Simulation summary

DFT (PBE) predicts that a sheet of As2S3 has a calculated VBM–CBM gap of 1.0 eV.
rev-vdW-DF2 gives PtReSe4 (P2/m) a calculated VBM–CBM gap of 0.0 eV.
HSE06 hybrid DFT gives Mg2ZnO3 (P-3m1) (-1% uniaxial strain along [0001]) a calculated VBM–CBM gap of 5.0 eV.
PBE0@PBE gives LiHTa2O6 (R3) (at 10 GPa) a calculated VBM–CBM gap of 5.9 eV.
DFT (PBE) gives ordered TiSi0.5Ge0.5 (Pmmm) (+2.4% biaxial strain in the (100) plane) a calculated VBM–CBM gap of 0.0 eV.
When unstrained Ta2O5 (phase not stated) is measured, the band gap is 3.9 eV. GW (G0W0 from PBE) gives tantalum pentoxide (Cmmm) (+2% uniaxial strain along [010]) a calculated VBM–CBM gap of 3.4 eV.
RPBE predicts that Ba2HfPbO6 (P4/mmm) (+1.2% uniaxial strain along [001]) has a calculated VBM–CBM gap of 0.5 eV.
Experimentally, WSSe (P3m1) has an optical gap of 1.89 eV (film, 1 layer, 4 K, reflectance contrast and photoluminescence). vdW-DF-cx gives WSSe (P-6m2) (-3% biaxial strain in the (0001) plane) a calculated VBM–CBM gap of 0.9 eV.
revPBE predicts that HfZrTiN3 (P3m1) (+3% biaxial strain in the (0001) plane) has a calculated VBM–CBM gap of 0.0 eV.
DFT (PBE) gives Fe5CoNi4 (C2/m) (+4.5% shear strain between [010] and [001]) a calculated VBM–CBM gap of 0.0 eV.
LDA+U gives VNF (Cmmm) (remark: not the ground state) a calculated VBM–CBM gap of 0.0 eV.
DFT (PBE) gives FePtB2 (Imma) (on the lattice of FeNiB2) a calculated VBM–CBM gap of 0.0 eV.
HSE06 hybrid DFT gives trigonal K1.5Na0.5CrO4 a calculated VBM–CBM gap of 4.3 eV.
In the lab, Si (Fd-3m) shows a band gap of 1.12 eV (adamantine, 300 K). HSE06 hybrid DFT gives silicon a calculated VBM–CBM gap of 1.3 eV.
HSE03 predicts that Pb2HfSnO6 (I4mm) has a calculated VBM–CBM gap of 3.3 eV.
In the lab, GaAlO3 (alloy, R-3c) shows a band gap of 6.45 eV (film, XPS energy-loss onset). HSE06@PBE predicts that GaAlO3 (Cm) (+2% uniaxial strain along [010]) has a calculated VBM–CBM gap of 4.6 eV.
DFT (PBEsol) gives ordered Ba0.5Sr0.5RuO3 (Amm2) (-1.2% biaxial strain in the (001) plane) a calculated VBM–CBM gap of 0.0 eV.
As measured, MoSSe (Janus 1H monolayer, P3m1) has an optical gap of 1.75 eV (monolayer, 77 K, photoluminescence). GW (G0W0 from PBE) gives 3R-MoSSe (at 4 GPa) a calculated VBM–CBM gap of 0.8 eV.
WC gives ordered Hf0.25Zr0.25Ti0.5O2 (C2/m) a calculated VBM–CBM gap of 2.1 eV.
DFT-LDA gives a 2D sheet of HfSn3Se6S2 a calculated VBM–CBM gap of 0.2 eV.
When unstrained In2Ge2O7 (C2/m) is measured, the band gap is 4.43 eV. HSEsol gives thortveitite-type indium germanate (C2/m) (-2.4% uniaxial strain along [001]) a calculated VBM–CBM gap of 3.7 eV.
PBE0 predicts that Ca3AsSb (Pm-3m) (+2.4% uniaxial strain along [110]) has a calculated VBM–CBM gap of 1.5 eV.
rev-vdW-DF2 predicts that SiZrSnS6 (P3m1) has a calculated VBM–CBM gap of 0.0 eV.
DFT (PBEsol) predicts that Na4HgP2 (R-3m) has a calculated VBM–CBM gap of 0.9 eV.
PBEsol+SOC predicts that Ga2InSbAs2 (P3m1) has a calculated VBM–CBM gap of 0.0 eV.
Experiment gives unstrained MgF2 (P42/mnm) a band gap of 12.0 eV. HSE06@PBE predicts that rutile magnesium fluoride (-3.6% biaxial strain in the (001) plane) has a calculated VBM–CBM gap of 9.6 eV.
PBE0@PBE predicts that RbO4Cl (F-43m) (+2.4% biaxial strain in the (001) plane) has a calculated VBM–CBM gap of 7.7 eV.
Experiment gives SiO2 (phase not stated) at ambient pressure a band gap of 9.0 eV (300 K). r2SCAN meta-GGA gives silica (I4/mmm) (at 6 GPa) a calculated VBM–CBM gap of 6.1 eV.
HSEsol gives GeSiN2O (P21) (+0.75% biaxial strain in the (100) plane) a calculated VBM–CBM gap of 5.1 eV.
DFT (PBE) predicts that ScCdInO4 (Imma) (+3% uniaxial strain along [100]) has a calculated VBM–CBM gap of 1.8 eV.
PBEsol+D3(BJ) gives ordered Al0.25In0.5Ga0.25As0.5Sb0.5 (Pmm2) a calculated VBM–CBM gap of 0.0 eV.
r2SCAN meta-GGA gives ordered MnS0.5Se0.5 (P-6m2) (at 20 GPa) (remark: doubtful: the result may owe much to the strain of another method's geometry) a calculated VBM–CBM gap of 0.0 eV.